First-principles data

Crystal & Symmetry & Case & Method & Remark & Result & experiment \\
\hline
rock-salt lanthanum monoselenide & Fm$\bar{3}$m & at a pressure of 3 GPa & GGA-PBEsol & without LO-TO splitting & highest phonon wavenumber at q = 0 (without LO–TO splitting) 200 cm^-1 & - \\
B2 MnNi & Pm-3m & - & GGA-PBE & - & elastic constant C$_{12}$ 144.5 GPa; elastic constant C$_{44}$ 104.7 GPa; largest on-site spin moment 3.547 Bohr magnetons; Poisson's ratio (Hill) 0.381 & - \\
trigonal Nb$_4$BPTe$_2$ & P$\bar{3}$m1 & - & GGA-PBE & - & volumetric mass density 7.621 g/cm3; average nearest-neighbor distance 2.518 Å; a-axis length 3.616 Å; c 12.86 Å; average distance from the Te site to its 6 nearest neighbors 2.940 Å & - \\
monoclinic lithium vanadium disulfide & C2/m & - & vdW-DF-cx & - & magnetization M 0.00 μ_B/atom & - \\
orthorhombic indium oxyfluoride & Fddd & - & SevenNet-0+D3(BJ) (machine-learned potential) & - & mean atomic volume 13.0 Å³ per atom & volume = 12.48 Å³/atom (diffraction) \\
Y3Sc3FeSb2 & Amm2 & - & BLYP & - & DOS within ~0.2 eV of E$_F$ 1.103 states/eV per atom & - \\
rhombohedral tungsten carbide & R3m & - & r²SCAN & - & DOS within ~0.2 eV of E$_F$ 0.400 states/eV per atom; mean carrier speed at the Fermi energy 4.649 10⁵ m/s & - \\
orthorhombic GaSc$_4$YN$_6$ & Cmmm & - & r²SCAN+rVV10 & - & effective mass of electrons 0.29 m₀ & - \\
rock-salt RbBr & Fm-3m & +3% biaxial strain in the (110) plane, other dimensions held & PBE0@PBE & - & calculated VBM–CBM gap 5.90 eV & unstrained RbBr (NaCl structure, Fm-3m): band gap = 7.2 eV \\
1T-TaTe2 & P-3m1 & - & PBE+D3(BJ) & - & DOS within ~0.2 eV of E$_F$ 0.581 states/eV per atom; mean carrier speed at the Fermi energy 5.455 10⁵ m/s; ΔE (vs. C2/m phase) 52.06 meV atom⁻¹ & - \\
1T-iridium ditelluride & - & - & PBE+D3(BJ) & - & softest optical mode frequency at q = 0 (negative if unstable) 122.9 cm^-1 & - \\
tetragonal YCa$_2$CP & P4/mmm & - & PET-OMAD-S (machine-learned potential) & - & formation energy -0.46 eV per atom & - \\